Calculated properties

- Li3TaTe4 in I-42m: r2SCAN meta-GGA shear modulus 7 GPa, Young's modulus 18 GPa
- 1T-NbTe2 in P-3m1: r²SCAN+rVV10, harmonic lowest optical phonon at Γ (negative if imaginary) by r2SCAN 111 cm⁻¹, highest phonon at Γ without the LO shift by r2SCAN 263 cm⁻¹, lowest phonon among the waves that double the cell (negative if imaginary) by r2SCAN 24 cm⁻¹, frequency of the most imaginary phonon by r2SCAN with dispersion forces (negative, or 0 if there is none) -78 cm⁻¹, top of the phonon spectrum by r2SCAN 263 cm⁻¹; vs observed: NbTe2 (monoclinic distorted 1T, C2/m): highest zone-centre phonon = 254.1 cm⁻¹ (Raman spectroscopy)
- NaAl4W3Re4O27 in Pc: r2SCAN meta-GGA energy of formation -2.31 eV/atom
- tungstenite (WS2) in P63/mmc: TASK computed excess of the least direct gap over the band gap in TASK 0.67 eV